How well do first-principles methods describe (NH4)2InCl5·H2O (Pnma)?

Volume: calculated: r2SCAN+rVV10 12.68 Å³/atom | lab: 13.24 Å³/atom (diffraction)